Computed values

CN₂Zn (I4̄2d), pressurized to 6 GPa by r2SCAN+D4 => cell volume per atom 11.6 Å³/atom; vs lab value: CN2Zn (I-42d) at ambient pressure: volume = 13.16 Å³/atom (293 K, diffraction)
ordered HgSe₀.₅Te₀.₅ (P3m1), uniaxial strain ∥ [11̄00]: +0.75% by r2SCAN meta-GGA => cell volume per atom 32.6 Å³/atom
As₃ScSe₄Te₂ (Cm) by PET-OMAD-S+D3(BJ) (machine-learned potential) => cell volume per atom 23.1 Å³/atom
Be₅MgS₂Te₄ (P3m1) by CHGNet 0.3.0+D3(BJ) (machine-learned potential) => cell volume per atom 20.4 Å³/atom
Nb (Fddd) by DFT (PBEsol) => cell volume per atom 17.8 Å³/atom; vs lab value: Nb (Im-3m): volume = 18.07 Å³/atom (diffraction)
BeO (P6₃/m), pressurized to 1.5 GPa by r2SCAN meta-GGA => cell volume per atom 8.1 Å³/atom; vs lab value: BeO (P63mc) at ambient pressure: volume = 6.90 Å³/atom (diffraction)
IMgSbSe₂ (C2/m), uniaxial strain ∥ [100]: -0.8% by DFT (PBEsol) => cell volume per atom 26.8 Å³/atom
GaOTi₂ (R3m) by vdW-DF3-opt1 => cell volume per atom 12.6 Å³/atom
LuSe₄Ta (P2/c) by PET-MAD-S 1.6 (machine-learned potential) => cell volume per atom 24.4 Å³/atom
HfTi2GeC4 (P3m1) by BEEF-vdW => cell volume per atom 13.7 Å³/atom
cubic perovskite CaSnO3 (Pm-3m) by DFT (PBEsol) => cell volume per atom 13.0 Å³/atom; vs lab value: volume = 10.97 Å³/atom (diffraction)
CdO₃Sr₂ (P3̄m1) by SevenNet-0 (machine-learned potential) => cell volume per atom 16.2 Å³/atom
Al3In3SbAs5 (Cm) by MACE-MPA-0 (machine-learned potential) => cell volume per atom 27.8 Å³/atom
AgO₃Te (P2₁/m) by MACE-MPA-0 (machine-learned potential) => cell volume per atom 14.6 Å³/atom
C₃Ca₃Se (P6̄m2), +2% equibiaxial strain in (0001) by PET-MAD-S 1.6+D3(BJ) (machine-learned potential) => cell volume per atom 19.3 Å³/atom
LiNa₂O₉ (Imm2) by DFT (PBEsol) => cell volume per atom 11.8 Å³/atom
CsIrS₂ (P6₃/mmc) by DFT (PBEsol) => cell volume per atom 21.5 Å³/atom
Al₄InP₃Sb₂ (R3m) by PET-OMAD-S (machine-learned potential) => cell volume per atom 24.6 Å³/atom
Cd4SnTe5 (R3m) by DFT (PBEsol) => cell volume per atom 36.0 Å³/atom
infinite-layer CaCuO₂ by HSE06 hybrid DFT => cell volume per atom 11.7 Å³/atom
BiCoS (Pmn2₁) by HSE06 hybrid DFT => cell volume per atom 18.1 Å³/atom
LiNaHgF6 (P312) by r2SCAN meta-GGA => cell volume per atom 12.6 Å³/atom
Se₃SnSr₂ (P3̄m1) by vdW-DF3-opt1 => cell volume per atom 28.9 Å³/atom
Pt2AgAu (P2/m) by MS-PBEl => cell volume per atom 15.8 Å³/atom